Calculated properties

Calculations on Ti4ZnSiN2 (space group P-6m2) with DFT (r2SCAN) yield an average volume per atom of 12.6 Å³/atom.
With DFT (r2SCAN), we obtain for Mg2Ni3In3 (space group P63/mcm) an average volume per atom of 16.6 Å³/atom.
Calculations on ThNH (space group F-43m) with DFT (r2SCAN) yield an average volume per atom of 14.6 Å³/atom.
With DFT (r2SCAN), we obtain for LaAgAu2 (space group Fm-3m) an average volume per atom of 22.6 Å³/atom.
Calculations on LiMgPd2Al2 (space group P-3m1) with DFT (r2SCAN) yield an average volume per atom of 14.6 Å³/atom.
Calculations on Ba2CuIn3 (space group Cm) with DFT (r2SCAN) yield an average volume per atom of 30.2 Å³/atom.
Calculations on Zr2Ni2SnSb (space group I-42d) with DFT (r2SCAN) yield an average volume per atom of 19.0 Å³/atom.
Calculations on Rb2PbSnBr6 (space group P21/c) with r2SCAN+rVV10 yield an average volume per atom of 36.2 Å³/atom.
With DFT (r2SCAN), we obtain for Na2YPuO6 (space group R3) an average volume per atom of 13.8 Å³/atom.
Calculations on Mo4Mn2Al3C3 (space group C2/c) with DFT (r2SCAN) yield an average volume per atom of 12.8 Å³/atom.
Calculations on Na2FePdO4 (space group P2/m) with r2SCAN+U yield an average volume per atom of 11.0 Å³/atom.
With r2SCAN+rVV10, we obtain for C16H12BrNO3 (space group P21) an average volume per atom of 10.1 Å³/atom.
With r2SCAN+rVV10, we obtain for Rb2PuO2Cl4 (space group C2/m) an average volume per atom of 25.6 Å³/atom. Experiment gives it a volume of 26.12 Å³/atom (100 K, diffraction).
Calculations on C12H16FeN2O8 (space group C2/m) with r2SCAN+rVV10 yield an average volume per atom of 8.8 Å³/atom. As measured, it has a volume of 9.48 Å³/atom (293 K, diffraction).
Calculations on Ca3Ag2Au2 (space group Cmmm) with DFT (r2SCAN) yield an average volume per atom of 24.4 Å³/atom.
Calculations on Rb2CuScBr6 (space group Fm-3m) with r2SCAN+rVV10 yield an average volume per atom of 29.3 Å³/atom.
With DFT (r2SCAN), we obtain for CaGeF4 (space group Amm2) an average volume per atom of 14.1 Å³/atom.
Calculations on ordered K0.5Na0.5C (space group Pnma) with DFT (r2SCAN) yield an average volume per atom of 19.1 Å³/atom.
With DFT (r2SCAN), we obtain for K2PdF6 (space group P-3m1) an average volume per atom of 14.5 Å³/atom. Measurements on K2PdF6 (P-3m1) find a volume of 14.68 Å³/atom (diffraction).
With DFT (r2SCAN), we obtain for Cu2PdSn (space group P4/mmm) an average volume per atom of 14.7 Å³/atom.
With r2SCAN+rVV10, we obtain for Na2ThSnSe4 (space group P2/m) an average volume per atom of 27.0 Å³/atom.
Calculations on C10H18AgN3O6 (space group P-1) with r2SCAN+rVV10 yield an average volume per atom of 8.7 Å³/atom.
With DFT (r2SCAN), we obtain for Au8Sn (space group Immm) an average volume per atom of 18.1 Å³/atom.
With DFT (r2SCAN), we obtain for MgMn4Pd5 (space group Pmmm) an average volume per atom of 14.9 Å³/atom.
With DFT (r2SCAN), we obtain for CoNi8 (space group I4/mmm) an average volume per atom of 10.7 Å³/atom.
With DFT (r2SCAN), we obtain for Y2Ir2Ga (space group Immm) an average volume per atom of 20.1 Å³/atom.
With r2SCAN+rVV10, we obtain for Sn3Te (space group P4/mmm) an average volume per atom of 29.5 Å³/atom.
Calculations on K4MgPu3O12 (space group Im-3m) with DFT (r2SCAN) yield an average volume per atom of 14.7 Å³/atom.
With DFT (r2SCAN), we obtain for ZrFeSi (space group P4/nmm) an average volume per atom of 15.6 Å³/atom.
With DFT (r2SCAN), we obtain for Fe3Ni12Pd (space group P4/mmm) an average volume per atom of 11.1 Å³/atom.
With DFT (r2SCAN), we obtain for PdPt2B2 (space group Cc) an average volume per atom of 12.2 Å³/atom.
With r2SCAN+U+rVV10, we obtain for RbMnSbI6 (space group P312) an average volume per atom of 43.8 Å³/atom.